Simulation summary

GaAlNAs [P3m1]
functional: PBEsol
ab-plane electron-phonon resistivity at 300 K: 37.29 μΩ-cm
phonon resistivity ρ$_{ph}$ parallel to c at T = 300 K: 51.79 μΩ-cm
λ$_{e}$-ph: 0.294
average distance an electron travels between collisions at 300 K: 13.30 nm

ordered W$_{1.5}$Mo$_{0.5}$Ru [#65], on the lattice of Nb3MoRu2
functional: r²SCAN
electronic DOS in a window of about ±0.2 eV centered on the Fermi energy: 0.904 states/eV per atom
direction-averaged Drude plasma frequency: 4.147 eV
orientationally averaged ρλ figure of merit: 10.54 10⁻¹⁶ Ω m²

AuCoRh$_{2}$ [#119]
functional: r²SCAN
remark: doubtful: the result may have an error that comes from the set-up or the analysis; without LO-TO splitting
ω$_{max}$(Γ): 217 cm-1

MgPb2SnS4 [P2/m], +2.4% uniaxial strain along [100]
functional: SCAN
atomic volume: 23.9 Å^3/atom

Al$_{5}$As$_{6}$In [#156]
functional: PBEsol
atomic volume: 23.7 Å^3/atom

TiVC [R-3m]
functional: SevenNet-0 (machine-learned potential)
E$_{f}$: -0.64 eV per atom

Ag$_{3}$CrS$_{4}$ [#215]
functional: PBEsol
elastic stiffness constant C$_{44}$: 6.62 GPa
largest local magnetic moment (spin contribution): 1.235 μB
ν (Hill average): 0.351
longitudinal wave speed c$_{L}$ in a polycrystal: 3.200 km/s
speed of sound (shear waves, polycrystal): 1.532 km/s
elastic-constant Debye temperature T$_{D}$: 174.3 K

Nb2Ni [I4/mcm]
functional: HSE06
elastic stiffness constant C$_{33}$: 347.4 GPa
elastic stiffness constant C$_{44}$: 69.17 GPa
ν (Hill average): 0.369
longitudinal wave speed c$_{L}$ in a polycrystal: 5.738 km/s
speed of sound (shear waves, polycrystal): 2.612 km/s
elastic-constant Debye temperature T$_{D}$: 352.2 K

Ti4ZnInN2 [P-6m2]
functional: SevenNet-0 (machine-learned potential)
elastic stiffness constant C$_{44}$: 51.69 GPa
ν (Hill average): 0.321
longitudinal wave speed c$_{L}$ in a polycrystal: 5.755 km/s
speed of sound (shear waves, polycrystal): 2.953 km/s
elastic-constant Debye temperature T$_{D}$: 410.7 K

Al$_{2}$GaN$_{3}$ [#44], -2% biaxial strain in the (001) plane
functional: HSE06
calculated E$_{g}$: 4.38 eV
measured: Al2GaN3 (alloy, P63mc): band gap 4.87 eV (film, optical transmittance and reflectance)

Ir$_{2}$VZn [#123]
functional: OFR2
electronic DOS in a window of about ±0.2 eV centered on the Fermi energy: 0.751 states/eV per atom
avg. Fermi velocity v$_{F}$: 4.915 10⁵ m/s

CrCu$_{3}$Se$_{2}$Te$_{2}$ [#35]
functional: MACE-MPA-0 (machine-learned potential)
atomic volume: 25.0 Å^3/atom